| Crystal | Symmetry | Theory | Average volume per atom [A^3/atom] | observed |
|---|---|---|---|---|
| CoCuGeS₄ | Imma, No. 74 | r²SCAN | 16.3 | - |
| Ba3Ru2O7 | Cmmm | r2SCAN+rVV10 | 14.3 | - |
| SnAgCa₃ | Cmcm, No. 63 | r²SCAN | 30.0 | - |
| C₄H₁₀N₂O₂ | Pnma, No. 62 | r2SCAN+rVV10 | 9.2 | volume = 10.03 Å³/atom (293 K, diffraction) |